{"formula": "Zn2Mg3Ca4", "sg": "C2/m", "xc": "DFT-r2SCAN", "V/N [Å^3/atom]": 29}
{"formula": "Pu2ThCe3P6", "sg": "C2/m", "xc": "DFT-r2SCAN", "V/N [Å^3/atom]": 25}
{"formula": "GeS", "sg": "Pmma", "xc": "r²SCAN+rVV10", "V/N [Å^3/atom]": 26, "observed": "GeS (Pnma): volume = 20.48 Å³/atom (diffraction)"}
{"formula": "ErInSnCl6", "sg": "P312", "xc": "r²SCAN+rVV10", "V/N [Å^3/atom]": 31}
{"formula": "NaVOF4", "sg": "P21/c", "xc": "DFT-r2SCAN", "V/N [Å^3/atom]": 13}
{"formula": "Pd7Ba2", "sg": "R-3m", "xc": "DFT-r2SCAN", "V/N [Å^3/atom]": 20}
{"formula": "InBa4Ge", "sg": "P-1", "xc": "DFT-r2SCAN", "V/N [Å^3/atom]": 44}
{"formula": "Zn2RhSc", "sg": "Pmmn", "xc": "DFT-r2SCAN", "V/N [Å^3/atom]": 15}
{"formula": "WHo2Ba3O9", "sg": "P-3m1", "xc": "DFT-r2SCAN", "V/N [Å^3/atom]": 15}
{"formula": "GaZnAgSe3", "sg": "Cm", "xc": "r²SCAN+rVV10", "V/N [Å^3/atom]": 24}
{"formula": "C6H15ClN2S", "sg": "P-1", "xc": "r²SCAN+rVV10", "V/N [Å^3/atom]": 9, "observed": "volume = 9.73 Å³/atom (292 K, diffraction)"}
{"formula": "SnCuYSe3", "sg": "P21/m", "xc": "DFT-r2SCAN", "V/N [Å^3/atom]": 25}